Calculated properties

In the lab, Cs2HfF6 (P-3m1) shows a volume of 19.65 Å³/atom (diffraction). Cs2HfF6 (No. 164) was studied in rev-vdW-DF2, where its average volume per atom equals 19.5 Å^3/atom.
Within r2SCAN meta-GGA, YPd2Be3 (No. 191) is found to have an average volume per atom of 14.2 Å^3/atom.
Within r2SCAN+D3, Lu2OH2I2 (No. 160) is found to have an average volume per atom of 18.8 Å^3/atom.
Within r2SCAN+rVV10, SrNb6O (P4/nmm) is found to have an average volume per atom of 17.9 Å^3/atom.